ilmenite-type MgGeO3 (space group R-3), ε_[1-100] = -1.5%, uniaxial; DFT-PBEsol (remark: doubtful); directionally averaged hole effective mass (harmonic mean): 1.592 m_0
monoclinic ReMoPSb3 (space group Cm); DFT-HSE06; ΔE_f: 0.00 eV per atom
monoclinic Hf2ZrSnTe6S2 (space group P2/m); rev-vdW-DF2; density of states within about 0.4 eV of the Fermi energy: 0.353 states/eV per atom
Cs2KMoCl6 (space group Fm-3m); DFT-r2SCAN; cell volume per atom: 31.8 Å^3/atom
monoclinic MgAgCl3 (space group P2_1/m); DFT-PBEsol; cell volume per atom: 23.0 Å^3/atom
Cu6SnO8 (space group Fm-3m), at 6 GPa; rMS-RPBEl; cell volume per atom: 12.7 Å^3/atom
orthorhombic RbAuO2 (space group Cmcm); optB86b-vdW (remark: doubtful: it includes the strain energy of another functional's geometry); ΔE_f: -0.93 eV per atom
Zr5Ge (space group P-62m); HISS; density of states within about 0.2 eV of the Fermi energy: 0.680 states/eV per atom
monoclinic Sr2ZrBiO6 (space group P2_1/c); DFT (LDA); computed bandgap energy: 0.00 eV
chalcopyrite CuAlSe2 (space group I-42d); SevenNet-0 (machine-learned potential); cell volume per atom: 22.2 Å^3/atom; vs experiment: volume = 21.54 Å³/atom (diffraction)
orthorhombic KTlInF7 (space group Imma), Imm2-ordered, unlike-pair fraction 0%; DFT-HSE06; energy relative to the ordered Amm2 structure: -2.155 meV per atom
monoclinic C8H8Sb2Se2 (space group C2/c), under an applied pressure of 3 GPa; rVV10; ρ: 3.497 g/cm3; average distance from each atom to its closest neighbor: 1.375 angstrom; mean distance between the Sb site and its first-shell neighbors: 2.239 angstrom
triclinic C8H5ClN4 (space group P-1), (001) in-plane biaxial strain of +0.5%; r2SCAN+D3(BJ); electron effective mass m*: 3.71 m_0
monoclinic Pd4In3Sn3 (space group P2/m); DFT-PBEsol; cell volume per atom: 20.2 Å^3/atom
orthorhombic CsKPdSe2 (space group Imm2); DFT-r2SCAN; computed bandgap energy: 1.07 eV
orthorhombic Ni5Au3 (space group Cmmm); HSE12s (remark: doubtful: the cell isn't fully relaxed); cell volume per atom: 14.5 Å^3/atom